Ag2PbGeS4 (Ama2)
functional: DSH
calculated widest gap near the Fermi level: 2.605 eV
calculated gap between filled and empty levels: 2.605 eV
experimental value: band gap = 1.82 eV (absorption onset)

ordered PbSnSe₀.₅Te₁.₅ (C2/m, no. 12), (010)-oriented surface, thickness t = 4.4 Å
functional: HISS
calculated band gap: 1.5 eV

Ti4Mo (P21/m), (001) surface, 8.0 Å film
functional: SevenNet-0 (machine-learned potential)
remark: doubtful
surface energy: 1.9 J/m2

CsMgBi (P4/nmm, no. 129), (100)-oriented surface, thickness t = 10.0 Å
functional: HSE12s
calculated band gap: 1.0 eV